DFT results

OsBeGe in I4mm / r2SCAN meta-GGA / bulk modulus B 229 GPa
Ca3Ta4Nb2O12 in Pmm2 / r2SCAN meta-GGA / bulk modulus B 172 GPa
Al<sub>4</sub>GeC<sub>4</sub> in P6<sub>3</sub>mc / r2SCAN meta-GGA / bulk modulus B 157 GPa
Cu<sub>14</sub>GaGe in Amm2 / r2SCAN meta-GGA / bulk modulus B 151 GPa
kesterite Ag<sub>2</sub>ZnSnTe<sub>4</sub> / r2SCAN+rVV10 / bulk modulus B 47 GPa
Ca<sub>3</sub>Mn<sub>2</sub>P<sub>4</sub> in C2/m / r2SCAN meta-GGA / bulk modulus B 62 GPa
Zn2TiGeN4 in Pc / r2SCAN meta-GGA / bulk modulus B 177 GPa
Y<sub>2</sub>Tc<sub>3</sub>Si in P6<sub>3</sub>/mmc / r2SCAN+rVV10 / bulk modulus B 164 GPa
KNbS<sub>2</sub> in P6<sub>3</sub>/mmc / r2SCAN meta-GGA / bulk modulus B 78 GPa
BeIn<sub>6</sub>As<sub>4</sub>Se<sub>4</sub> in F-43m / r2SCAN+rVV10 / bulk modulus B 51 GPa
BaSr<sub>2</sub>Nb<sub>4</sub>O<sub>8</sub>Te in P2<sub>1</sub>/m / r2SCAN meta-GGA / bulk modulus B 117 GPa
Gd6Si3B in Amm2 / r2SCAN meta-GGA / bulk modulus B 71 GPa
cubic perovskite BaSnO<sub>3</sub> / r2SCAN meta-GGA / bulk modulus B 159 GPa; vs experimental value: bulk modulus 145.87 GPa (cubic, ceramic, 298 K, about 95% dense, derived from measured E and G)
HfNb<sub>2</sub>Sn in P4<sub>2</sub>/mmc / GGA-PBEsol / bulk modulus B 149 GPa
Zn<sub>3</sub>BeSi<sub>2</sub>O<sub>8</sub> in R3 / r2SCAN meta-GGA / bulk modulus B 145 GPa
NaBaAgSiTe<sub>4</sub> in I-4 / r2SCAN meta-GGA / bulk modulus B 28 GPa
KGaO<sub>2</sub> in Pna2<sub>1</sub> / r2SCAN meta-GGA / bulk modulus B 69 GPa
NdCrB4 in Cmmm / r2SCAN meta-GGA / bulk modulus B 191 GPa
LiAgCu2O4 in C2/m / r2SCAN+U / bulk modulus B 78 GPa
Zr<sub>3</sub>GeN in Cmcm / r2SCAN meta-GGA / bulk modulus B 166 GPa
chalcopyrite BeSnP<sub>2</sub> / r2SCAN+rVV10 / bulk modulus B 81 GPa
YAuO2 in R-3m / r2SCAN meta-GGA / bulk modulus B 125 GPa
β-PbTeO<sub>3</sub> / r2SCAN meta-GGA / bulk modulus B 29 GPa
InGa2N3 in Imm2 / r2SCAN+rVV10 / bulk modulus B 178 GPa
CdZnGe<sub>2</sub>AsP<sub>3</sub> in P1 / r2SCAN meta-GGA / bulk modulus B 75 GPa
TiV<sub>2</sub>O<sub>6</sub> in Amm2 / r2SCAN+U / bulk modulus B 229 GPa
Sc<sub>3</sub>Zr<sub>2</sub>N<sub>5</sub> in I4/mmm / r2SCAN+rVV10 / bulk modulus B 240 GPa
Ca<sub>2</sub>MgB<sub>2</sub>N<sub>4</sub> in I-42d / GGA-PBEsol / bulk modulus B 86 GPa
Mg<sub>3</sub>Sb<sub>2</sub> in I-42d / r2SCAN+rVV10 / bulk modulus B 41 GPa; vs experimental value: Mg3Sb2 (trigonal CaAl2Si2-type, P-3m1): bulk modulus 38 GPa (300 K, equation of state fit to powder XRD)
PtGa2V2Te7 in P63/mmc / r2SCAN+D4 / bulk modulus B 33 GPa
W<sub>2</sub>IrAl<sub>2</sub> in I4/mmm / r2SCAN meta-GGA / bulk modulus B 225 GPa
CuAl<sub>3</sub>As<sub>2</sub>Te<sub>2</sub> in P-4m2 / r2SCAN meta-GGA / bulk modulus B 66 GPa